Calculated properties

orthorhombic Ca2Zn2AsS2Cl (space group No. 44) by DFT-r2SCAN -> calculated energy band gap 0.90 eV
alpha-SnS (space group No. 62) by B1WC -> calculated energy band gap 1.52 eV; vs measured: band gap = 1.16 eV (orthorhombic (GeS-type, Pnma), single crystal, 20 K, x-polarised optical absorption)
rhombohedral Pb4GeCSn2 (space group No. 160) by DFT-r2SCAN -> calculated energy band gap 0.00 eV
orthorhombic NaBiHf2O6 (space group No. 44) by evGW0@PBEsol -> calculated energy band gap 4.34 eV
Fr4ZnAs2 (space group R-3m) by DFT-HSE06 -> calculated energy band gap 0.74 eV
orthorhombic Ni5Al (space group No. 65), -4.5% uniaxial strain along [001] by DFT-HSE06 -> calculated energy band gap 0.00 eV
HfAlC2 (space group P4/mmm) by DFT (LDA) -> calculated energy band gap 0.00 eV
FeBi2 (space group Pnnm) by DFT-HSE06 (remark: doubtful: the cell isn't fully relaxed) -> calculated energy band gap 0.00 eV
LuCuOS (space group P4/nmm), at 5 GPa by DFT-PBEsol -> calculated energy band gap 1.52 eV
CaLi (space group Pm-3m) by MS2 -> calculated energy band gap 0.00 eV
trigonal AgGaTe2 (space group No. 156) by HSE12s -> calculated energy band gap 0.00 eV; vs measured: AgGaTe2 (chalcopyrite, I-42d): band gap = 1.32 eV (300 K)
cubic LiMoOsAl (space group No. 216), -1.2% biaxial strain in the (001) plane by r2SCAN+SOC -> calculated energy band gap 0.00 eV
tetragonal Pb2LaNbO6 (space group No. 87) by DFT-r2SCAN -> calculated energy band gap 1.98 eV
tetragonal YCoGe (space group No. 129) by PBEsol+DMFT -> calculated energy band gap 0.00 eV; vs measured: YCoGe (Pnma): band gap = 0 eV (a metal, no gap)
rhombohedral FeAlH6 (space group No. 148) by DFT-r2SCAN -> calculated energy band gap 0.78 eV
rhombohedral InBPSb (space group No. 160) by DFT-r2SCAN -> calculated energy band gap 0.68 eV
ScGaZnO4 (space group R3m), +0.75% biaxial strain in the (0001) plane by HISS -> calculated energy band gap 5.16 eV
monoclinic Cu4Ta3NbO12 (space group No. 5) by DFT-HSE06 -> calculated energy band gap 2.78 eV
hexagonal Na3P (space group No. 191) by r2SCAN50 -> calculated energy band gap 2.68 eV
trigonal Be2PbZnTe4 (space group No. 156), on the lattice of Be2HgZnTe4 by DFT-HSE06 -> calculated energy band gap 1.01 eV
tetragonal CuGaCl4 (space group No. 82), +2% biaxial strain in the (001) plane, other dimensions held by DFT-PBEsol -> calculated energy band gap 2.06 eV
trigonal Mo4W5 (space group No. 164) by DFT-r2SCAN -> calculated energy band gap 0.00 eV
hexagonal VS (space group No. 187), on the lattice of TiS by DFT-PBEsol -> calculated energy band gap 0.00 eV
inverse spinel MgGa2O4 (space group No. 74) by DFT-HSE06 -> calculated energy band gap 4.57 eV
trigonal HfPt3S8 (space group No. 164) by HSE03 -> calculated energy band gap 0.84 eV
orthorhombic InSbSe3 (space group No. 36), +3% uniaxial strain along [100] by HSE06+D3(BJ) -> calculated energy band gap 0.51 eV; vs measured: unstrained InSbSe3 (α, orthorhombic): band gap = 1.1 eV
Cu3Au-type Ni3Sn, +3% biaxial strain in the (001) plane, other dimensions held by DFT-HSE06 -> calculated energy band gap 0.00 eV; vs measured: unstrained Ni3Sn (P63/mmc): band gap = 0 eV (metallic, no gap)
monoclinic LuScTa2O8 (space group No. 3) by DD-PBE0 -> calculated energy band gap 6.07 eV
rhombohedral GeS (space group No. 166) by r2SCAN+rVV10 -> calculated energy band gap 0.26 eV; vs measured: GeS (Pnma): band gap = 1.59 eV (single crystal, room-temperature absorption)
orthorhombic LaScO3 (space group Pnma), +1.6% biaxial strain in the (001) plane, other dimensions held by r2SCAN+SOC -> calculated energy band gap 4.45 eV; vs measured: unstrained LaScO3 (Pnma): band gap = 6.0 eV (onset of optical conductivity)
tetragonal Pd4Zn2CdSn (space group No. 123) by GAM -> calculated energy band gap 0.00 eV
monoclinic BaSiS3 (space group No. 12), on the lattice of BaSiSe3 by DFT-HSE06 -> calculated energy band gap 3.98 eV